[HSE06] ordered Ba0.5Sr0.5TiO3 (P4/mmm): calculated energy band gap = 3.14 eV [observed: Ba0.5Sr0.5TiO3 (alloy, Pm-3m): band gap 3.46 eV (film, optical absorption edge)]
[HSE06@PBE] Ba2S3 (I4_1md), [001] axis strained uniaxially by +4.5%: calculated energy band gap = 2.59 eV